First-principles data

HSE06, as a correction to r²SCAN+rVV10 gives cubic Al4Sb3As(110) surface (P-43m) a HSE06 ionization potential of 5.27 eV and an EA (HSE06, most stable surface) of 3.75 eV.

r2SCAN predicts that a neutral In vacancy in Cu2In2SeS3 (C2) has a ΔM_tot per vacancy of 0.83 Bohr magnetons.

r2SCAN predicts that monoclinic Mg16Cd7SnTe8Se16(11-1) surface (Pm) has a surface energy σ of 0.35 J m-2.

r2SCAN gives orthorhombic Y5Fe2Te2 (Cmcm) (no spin) an atomic volume of 26.9 A^3/atom. Experimentally, Y5Fe2Te2 (Cmcm) has a volume of 25.20 Å³/atom (diffraction).